DFT-PBEsol run on Pd3Al (space group No. 139) finished: elastic constant C13 = 176.7 GPa, elastic constant C33 = 224.4 GPa, elastic constant C44 = 89.49 GPa, Hill-averaged Poisson ratio = 0.385
DFT-r2SCAN run on LaAg2AlPb (space group No. 123) finished: length of lattice vector a = 4.516 Å, c lattice constant = 11.74 Å, crystal density = 8.171 g/cm³, average nearest-neighbor distance = 2.834 Å
DFT-PBEsol run on Fe5BGe2 (space group No. 140), +3% biaxial strain parallel to (100) finished: magnetic moment = 1.20 μ_B/atom
SevenNet-0 (machine-learned potential) run on Ru3CoCu6Al2 (space group No. 8) (remark: doubtful: it relaxed to a cell whose proportions differ from the given one's by over 8%) finished: enthalpy of formation = -0.03 eV/atom
DD-r2SCANH run on wurtzite-derived Mg2PN3, +2.4% biaxial strain parallel to (100) finished: calculated bandgap energy = 5.81 eV; vs experiment: unstrained Mg2PN3 (Cmc21): band gap = 5.0 eV (powder, diffuse reflectance)
HSE06+D3 run on skippenite (Bi2Se2Te) (space group R-3m), +1.2% uniaxial strain along [0001] finished: ⟨ε⊥⟩ = -0.154 %
DFT-r2SCAN run on SnSiTe3 (space group No. 162) finished: density of states within about 0.2 eV of the Fermi energy = 0.382 states/eV per atom
DD-r2SCANH run on Na2PtS2 (space group Immm) finished: calculated bandgap energy = 2.03 eV
DFT-r2SCAN run on paratellurite (TeO2), +3% biaxial strain parallel to (001) (remark: doubtful: two programs disagree under PBEsol) finished: hole conductivity effective mass (directional harmonic mean) = 3.726 m₀
HSE06+D3 run on thiourea (CH4N2S) phase VI (space group Pnma), at 2 GPa finished: V/N = 9.5 Å^3/atom
DFT-PBEsol run on CoRh (space group No. 129) (remark: doubtful) finished: density of states within about 0.2 eV of the Fermi energy = 1.341 states/eV per atom
DFT-r2SCAN run on SrO3 (space group No. 113) finished: enthalpy of formation = -1.51 eV/atom
MS-B86bl run on IrO3 (space group No. 167) finished: density of states within about 0.4 eV of the Fermi energy = 0.528 states/eV per atom
DFT-PBEsol run on SrTa2O6 (space group P4/mmm), -1% biaxial strain in the (001) plane finished: median optical transition energy E_med = 6.413 eV, total energy per atom referenced to zero strain = 4.224 meV/atom, mean in-plane stress σ∥ (positive = tensile) = -4.701 GPa
DFT-HSE06 run on HfTaZr2Ge2 (space group No. 99) finished: bulk elastic modulus = 141 GPa
HSE12s run on TaZnAl2 (space group No. 139) finished: Debye temperature from elastic constants = 462.9 K
DFT-PBEsol run on Au6Al (space group No. 148), under 10 GPa pressure finished: 589 nm reflectivity = 77.74 %, Im(ñ) at 589 nm = 3.513, refractive index at 193 nm = 1.560, Im(ñ) at 193 nm = 1.565
PBEsol+DMFT run on Heusler Ni2CuSn, +2% axial strain in the [110] direction finished: long-time d-shell moment in the paramagnet (maximum over sites) = 0.063 μB, instantaneous d-shell moment (maximum over sites) = 0.935 μB, quasiparticle mass enhancement = 1.278
rev-vdW-DF2 run on Ir2NbGe2 (space group No. 139), cell parameters taken from Co2NbGe2 finished: density of states within about 0.2 eV of the Fermi energy = 0.454 states/eV per atom
DFT-PBEsol run on ZrCo4Cu (space group No. 216), ferromagnetic alignment finished: density of states within about 0.2 eV of the Fermi energy = 1.373 states/eV per atom, spin polarization around the Fermi energy = -65.39 %, maximum atom-resolved spin moment = 1.158 μB
PET-OMat-S (machine-learned potential) run on MgPdAu6 (space group No. 139) finished: V/N = 17.5 Å^3/atom
DFT-r2SCAN run on YTa3O9 (space group Pnma) finished: crystal density = 8.510 g/cm³, average nearest-neighbor distance = 1.990 Å, length of lattice vector a = 6.412 Å, length of lattice vector b = 7.572 Å, c lattice constant = 12.47 Å, average Y-site bond length (9 nearest neighbors) = 2.436 Å
BLYP run on MnRh2Pb4 (space group No. 123) (remark: not the ground state) finished: magnetic moment = 0.00 μ_B/atom
BLYP run on TaIr2 (space group Cmcm) finished: calculated bandgap energy = 0.00 eV